Simulation summary

Ag2Ga2SeS3 (space group C2), neutral S vacancy, site 4c at 0.25 0.23 0.29, S-rich
functional: DFT (r2SCAN)
unrelaxed defect formation energy: 3.65 eV
variation of the total magnetic moment: 0.0 μB

Ca4(CN2)N2 (space group Pnma), interstitial Cu, in the growth that favours it most
functional: r2SCAN with HSE06 band edges
remark: further charges may be stable
defect formation energy ΔHD,q (q = -3, EF = EV): 10.03 eV

FPSrZn (101) (space group P4/nmm, tetragonal), Sr termination above ZnF
functional: DFT (r2SCAN)
surface formation energy: 0.77 J m-2

Ta3O7F (space group Cmmm), (100) surface, ending in 2 O over Ta3O3F
functional: DFT (r2SCAN)
vertical relaxation of surface oxygen (negative towards the centre of the slab): -0.09 Å

PoYb (110) (space group Fm-3m, cubic), PoYb termination above PoYb
functional: r2SCAN+rVV10
vertical relaxation of surface ytterbium (negative towards the centre of the slab): -0.22 Å
vertical relaxation of surface polonium (negative towards the centre of the slab): 0.16 Å

spinel Cr2CuSe4 (111), a half-occupied layer of Cr termination above Cu
functional: DFT (r2SCAN)
sphere-integrated magnetic moment of the topmost chromium atoms: 3.25 μB

SrAl4 (space group I4/mmm), (101) surface, ending in half a plane of Sr over Al
functional: DFT (r2SCAN)
vacuum work function: 2.96 eV
expt.: SrAl4 (body-centred tetragonal, I4/mmm): work function 3.05 eV (film, (001) face, UPS secondary electron cutoff)

Co3InS2Sn (space group R-3m, rhombohedral), O(S)
functional: r2SCAN with HSE06 band edges
number of singly occupied orbitals in the +1 charge state: 1
number of singly occupied orbitals in the 0 charge state: 0.00

AuInLa (0001) (space group P-62m, hexagonal), La3Au termination above Au2In3
functional: DFT (r2SCAN)
vacuum work function: 2.78 eV

La0.208Y1.792O3 (space group Ia-3, cubic), disordered solid solution
functional: DFT (r2SCAN)
E_form: -3.84 eV per atom

Sr2YbTaO6 (space group P21/c), (010) surface, ending in O over O and SrO
functional: DFT (r2SCAN)
surface formation energy: 1.32 J m-2

R-Nb2O5 (space group C2/m, monoclinic), H(i), in the growth that favours it most
functional: r2SCAN with HSE06 band edges
remark: further charges may be stable
defect formation energy ΔHD,q (q = +1, EF = EV): -2.50 eV
defect formation energy ΔHD,q (q = -1, EF = EV): 4.58 eV